{"compound": "CaSrB4C4", "space_group": "P4/mcc, #124", "method": "DFT-PBEsol", "formation energy [eV per atom]": -0.31}
{"compound": "Be2HgTe3", "space_group": "Imm2, #44", "method": "DFT (LDA)", "remark": "doubtful: it includes the strain energy of another functional's geometry", "formation energy [eV per atom]": -0.27}
{"compound": "Cu3MoTi3", "space_group": "R3m, #160", "method": "DFT-PBEsol", "formation energy [eV per atom]": 0.13}
{"compound": "cubic MgKCl3", "method": "SevenNet-l3i5 (machine-learned potential)", "formation energy [eV per atom]": -1.93}
{"compound": "Pd5ReGe", "space_group": "P4/mmm, #123", "method": "PET-OMat-S (machine-learned potential)", "formation energy [eV per atom]": -0.07}
{"compound": "SnZrPtSe6", "space_group": "P312, #149", "method": "TM", "remark": "doubtful: it includes the strain energy of another functional's geometry", "formation energy [eV per atom]": -0.66}
{"compound": "MoHfSiC3", "space_group": "P3m1, #156", "method": "PET-OMat-S (machine-learned potential)", "formation energy [eV per atom]": 0.10}
{"compound": "PdW", "space_group": "P4/nmm, #129", "method": "hybrid DFT (HSE06)", "formation energy [eV per atom]": 0.13}
{"compound": "Al6Ba4O12Te", "space_group": "I-43m, #217", "method": "WC", "remark": "doubtful: it includes the strain energy of another functional's geometry", "formation energy [eV per atom]": -2.96}
{"compound": "Sn2NiPd2Au", "space_group": "P3m1, #156", "method": "DFT-PBEsol", "formation energy [eV per atom]": -0.34}
{"compound": "Sn3VSe3Te5", "space_group": "P3m1", "method": "BEEF-vdW", "remark": "doubtful: it includes the strain energy of another functional's geometry", "formation energy [eV per atom]": -0.07}
{"compound": "RuTi", "space_group": "Imma, #74", "experiment": "RuTi (Pm-3m): formation enthalpy = -154 kJ/mol (by calorimetry)", "method": "DFT (r2SCAN)", "formation energy [eV per atom]": -0.58}